Computed values

| Formula | Space group | Functional | Result | observed |
|---|---|---|---|---|
| marcasite-type ruthenium diantimonide | - | AM05 | formation energy -0.26 eV atom⁻¹ | formation enthalpy -50.39 kJ/mol (powder, high-temperature direct synthesis calorimetry) |
| trigonal Cd$_2$SeTe | No. 156 | PBEsol | total energy with respect to the Pmc21 structure 6.56 meV/atom | - |